When unstrained GaSb (F-43m) is measured, the band gap is 0.68 eV (300 K). With HSE06, we obtain for cubic GaSb ((001) in-plane biaxial strain of +2%) a computed smallest direct gap of 0.466 eV, an energy relative to the unstrained cell of 6.116 meV/atom and a mean in-plane stress, positive in tension of 1.747 GPa.

With vdW-DF3-opt1, we obtain for Zn6S3Se2Te (P3m1) ((0001) in-plane biaxial strain of +1.5%) a computed smallest direct gap of 0.174 eV.

Calculations on ordered Mg0.5Cd0.5O (Pmmn) with MS-B86bl yield a computed smallest direct gap of 1.882 eV.

Calculations on Sc2GaN3 (I4/mmm) with DD-RSH-CAM yield a computed smallest direct gap of 1.848 eV.

Calculations on RbKAuAs (Ama2) (under 6 GPa) with HSE06 yield a computed smallest direct gap of 1.544 eV.

Experiment gives unstrained Ca3N2 (α, anti-bixbyite, Ia-3) a band gap of 1.55 eV. With HSE06, we obtain for Ca3N2 (P-3m1) ((10-10) in-plane biaxial strain of +2.4%) a computed smallest direct gap of 2.715 eV, an energy relative to the unstrained cell of 3.130 meV/atom and a mean in-plane stress, positive in tension of 1.270 GPa.

Calculations on Al5P3As2 (Cm) with revTPSS yield a computed smallest direct gap of 1.756 eV.

When In0.5Ga0.5N (alloy, wurtzite, P63mc) is measured, the band gap is 1.75 eV (film, 295 K, optical absorption). Calculations on ordered In0.5Ga0.5N (R3m) (under 8 GPa) with vdW-DF2 yield a computed smallest direct gap of 0.483 eV.

Calculations on ordered Ga0.5Al0.5P0.75Sb0.25 (R3m) with LDA (remark: doubtful: the gap is so narrow that the bands may be crossed or inverted) yield a computed smallest direct gap of 0.076 eV.

With DD-PBE0+SOC, we obtain for BaSrPtO3 (C2/m) a computed smallest direct gap of 2.161 eV.

Calculations on BaSr2Tl3Sn3H3 (R3) with HSE06 yield a computed smallest direct gap of 0.194 eV.

With HISS+SOC, we obtain for ordered K0.5Rb0.5AlTe2 (P2/m) a computed smallest direct gap of 2.823 eV.

Experimentally, AgCd2GaSe4 (Pmn21) has a band gap of 1.7 eV (293 K, optical absorption edge). With PBE0, we obtain for AgCd2GaSe4 (I-42m) a computed smallest direct gap of 2.034 eV.

With HSE06+D3, we obtain for S (C222_1) ((001) in-plane biaxial strain of -1.5%) a computed smallest direct gap of 2.916 eV, an energy relative to the unstrained cell of 0.679 meV/atom and a mean in-plane stress, positive in tension of -0.201 GPa.

Calculations on Al2PAs (Pmc21) with HSE06 yield a computed smallest direct gap of 2.498 eV.

With LDA+U, we obtain for Al2Sn4O11 (P-1) a computed smallest direct gap of 1.741 eV.

With HSE06, we obtain for GaAlB2N4 (R3m) (+1% biaxial strain in the (0001) plane, other dimensions held) a computed smallest direct gap of 5.005 eV.

With GW (G0W0@HSE06), we obtain for SiSe2 (Ibam) (under 2 GPa) a computed smallest direct gap of 3.578 eV.

Calculations on GeSc4STe6 (P-3m1) with HSE03 yield a computed smallest direct gap of 1.171 eV.

Calculations on LuSeCl (F-43m) with PBEsol yield a computed smallest direct gap of 1.858 eV.

Calculations on Na2ScO6Br (R-3) with HSE06 yield a computed smallest direct gap of 3.068 eV.

Calculations on AlGaTe3 (Cc) (biaxially strained by +2% in the (100) plane, cell otherwise fixed) with HSE06 yield a computed smallest direct gap of 1.381 eV, an energy relative to the unstrained cell of 4.295 meV/atom and a mean in-plane stress, positive in tension of 0.992 GPa.

Calculations on ordered RbIn0.5Ga0.5H2 (Amm2) with PBEsol yield a computed smallest direct gap of 1.007 eV.

Measurements on unstrained CrSi2 (P6222) find a smallest direct gap of 0.67 eV (optical absorption). With GW (G0W0@HSE06), we obtain for C40 CrSi2 (P6222) (+4.5% uniaxial strain along [11-20], other dimensions held) a computed smallest direct gap of 0.878 eV.

Measurements on unstrained WO3 (P21/c) find a smallest direct gap of 3.5 eV (direct optical gap, photoelectrochemical). With HSE06, we obtain for WO3 (Pm-3m) (+3.6% biaxial strain in the (111) plane) a computed smallest direct gap of 2.508 eV, an energy relative to the unstrained cell of 36.02 meV/atom and a mean in-plane stress, positive in tension of 11.76 GPa.

With r2SCAN, we obtain for ordered Mg0.5Hg0.5S (R3m) (under 4 GPa) a computed smallest direct gap of 1.269 eV.

With MVS, we obtain for vacancy-ordered double perovskite Cs2PbCl6 (Fm-3m) (on the lattice of Cs2GeCl6) a computed smallest direct gap of 2.530 eV.

With HSE06, we obtain for ordered Cs0.5K0.5H (R3m) a computed smallest direct gap of 3.692 eV.

Calculations on InAl5AsSb5 (P3m1) (biaxially strained by +3% in the (11-20) plane, cell otherwise fixed) with PBEsol+D3 (remark: doubtful: the gap is so narrow that the bands may be crossed or inverted) yield a computed smallest direct gap of 0.137 eV.

Calculations on scheelite-type BaWO4 (I4_1/a) (under 3 GPa) with HSE06 yield a computed smallest direct gap of 6.393 eV.

With M05-2X, we obtain for Ba2ScBiO6 (R-3) ((0001) in-plane biaxial strain of -2%) (remark: doubtful: the cell's symmetry or starting geometry may have kept it from a lower structure) a computed smallest direct gap of 7.213 eV.

Calculations on CsK2Ag3Sb2 (R-3m) (lattice parameters set to RbK2Ag3Sb2 values) with HSE06 yield a computed smallest direct gap of 1.609 eV.